First-principles data

Within DFT (PBEsol), monoclinic HfTi$_{3}$Ta$_{4}$Cr$_{4}$ in #10 is found to have a volume of 15.3 Å³/atom.

Neutral antisite cobalt on the iron sublattice in tetragonal FeCoHfSi$_{2}$ in #119 (25-atom cell) was studied in DFT (r2SCAN), where its mean outward shift of the defect site's first shell of neighbours equals 0.009 Å and its largest shift of a host atom equals 0.023 Å.

hexagonal FePt$_{2}$ in #194 was studied in HSEsol, where its magnetic moment equals 1.44 μB/atom.

Within hybrid DFT (HSE06), a neutral zirconium monovacancy in tetragonal ZrIrIn$_{5}$ in #123 (28-atom cell) is found to have a density of states within about 0.4 eV of the Fermi level of 0.284 states/eV per atom.

The (100) surface of MgCdSSe in Pmn21 (6.2 Å film) was studied in HSEsol, where its calculated smallest direct gap equals 3.267 eV.

Within hybrid DFT (HSE06), a slab cut parallel to the (100) plane of InSnBi (about 9 Å thick) (remark: doubtful) is found to have a density of states within about 0.2 eV of the Fermi level of 0.423 states/eV per atom.

A silicon dopant on a germanium site in tetragonal NpRh$_{2}$Ge$_{2}$ in #139 (25% Si) was studied in HISS, where its density of states within about 0.4 eV of the Fermi level equals 0.305 states/eV per atom, its spin polarisation near the Fermi level equals 4.91 %, its net spin moment of the cell equals 8.66 μB and its largest spin moment on one atom equals 3.835 μB.

Within DFT (LDA), orthorhombic Hf$_{2}$Cu$_{3}$Ga in #69 is found to have a density of states within about 0.4 eV of the Fermi level of 0.701 states/eV per atom.

Pb substituting for Si in Ti5Si2Bi in Fmmm (1 in 8) was studied in DFT (PBEsol), where its substitution energy equals 2.69 eV.

Within mBEEF, the (100) surface of monoclinic HfO2 in P21/c (10.0 Å film) is found to have a calculated smallest direct gap of 4.210 eV. Measurements on bulk HfO2 (monoclinic, P21/c) find a smallest direct gap of 5.61 eV (powder, 300 K, diffuse reflectance).

The (100) surface of CsNaHgTe2 in I-4m2 (11.9 Å film) was studied in MGGAC, where its ionization potential equals 4.64 eV.

orthorhombic Rb$_{2}$RhCo$_{2}$S$_{4}$ in #69 was studied in DFT (PBEsol) (remark: without LO-TO splitting), where its highest zone-center phonon equals 398 cm-1.